{"formula": "AgAu12In3", "sg": "Amm2", "case": "neutral In_Au (site 2 of 6), 32 atoms per supercell", "xc": "r2SCAN meta-GGA", "average outward displacement of the defect's nearest neighbors [angstrom]": 0.013, "largest displacement magnitude among host-lattice atoms [angstrom]": 0.133}
{"formula": "A15 GeV3", "sg": "Pm-3n", "case": "Li_Ge, 1 of 8 replaced", "xc": "r2SCAN meta-GGA", "ΔE_sub [eV]": 3.77}
{"formula": "cubic perovskite FeO3Sr", "sg": "Pm-3m", "xc": "MS2", "magnetic moment [μB/atom]": 0.70, "lab value": "saturation moment per atom 0.7 μB (in a saturating field, 4 K, pulsed-field magnetization along [111])"}
{"formula": "Al", "sg": "I4/mmm", "case": "Ru substituting for Al, 3.12% Ru", "xc": "HSE06 hybrid DFT", "electronic DOS in a window of about ±0.4 eV centered on the Fermi energy [states/eV per atom]": 0.331}
{"formula": "Ag4Cu(001) slab", "sg": "P4/nmm", "case": "thickness t = 19.1 Å", "xc": "r2SCAN meta-GGA", "workfunction [eV]": 4.24}
{"formula": "ordered Ga0.5Al0.5P0.5Sb0.5", "sg": "P3m1", "case": "neutral V_Al (next to 1 P and 3 Sb), 48 atoms per supercell", "xc": "HSE06 hybrid DFT", "remark": "doubtful", "net μ_spin per cell [μB]": 0.500, "largest on-site spin moment [μB]": 0.029}
{"formula": "ZrSnS4", "sg": "Imma", "xc": "DFT (PBEsol)", "directionally averaged hole effective mass (harmonic mean) [m_e]": 0.633}
{"formula": "Na6AsPS8", "sg": "Pm", "xc": "N12", "atomic volume [A^3/atom]": 25.9}
{"formula": "In2Se5", "sg": "I4/m", "case": "(100) surface, 7.3 Å film", "xc": "PET-MAD-S 1.6 (machine-learned potential)", "surface energy [J/m²]": 0.18}
{"formula": "calcite-type TiBO3", "sg": "R-3c", "case": "neutral N interstitial, 40-atom cell, from the pure elements", "xc": "r2SCAN meta-GGA", "remark": "doubtful: the reference from which the result counts may be unsound", "defect formation enthalpy ΔH_f [eV]": 1.38}
{"formula": "Mg7PbGe4", "sg": "Imm2", "case": "middle pair", "xc": "DFT (PBEsol)", "remark": "doubtful: the cells may differ in a second way, such as a distortion that only some of them made, so their differences needn't come from the stated change", "energy of the pair relative to the two isolated defects [eV]": -0.484}
{"formula": "Al3CuY2(010) slab", "sg": "Cm", "case": "thickness t = 6.6 Å", "xc": "DFT (PBEsol)", "workfunction [eV]": 3.94}
{"formula": "CNTiV", "sg": "R3m", "case": "P_N (next to 6 Ti), 1 of 8 replaced", "xc": "HSE06 hybrid DFT", "electronic DOS in a window of about ±0.4 eV centered on the Fermi energy [states/eV per atom]": 0.330}
{"formula": "Cu2Ga7Sr3(100) slab", "sg": "C2/m", "case": "thickness t = 4.6 Å", "xc": "optB88-vdW", "remark": "doubtful", "electronic DOS in a window of about ±0.2 eV centered on the Fermi energy [states/eV per atom]": 0.541}
{"formula": "AuBaLaTe3", "sg": "Cmcm", "case": "neutral V_La, relative to the pure elements, supercell of 36 atoms", "xc": "r2SCAN meta-GGA", "defect formation enthalpy ΔH_f [eV]": 6.75}
{"formula": "CdCl3K", "sg": "Imma", "case": "S_Cl (4-fold site), 1 of 18 replaced", "xc": "DFT (PBEsol)", "net μ_spin per cell [μB]": 1, "largest on-site spin moment [μB]": 0.589}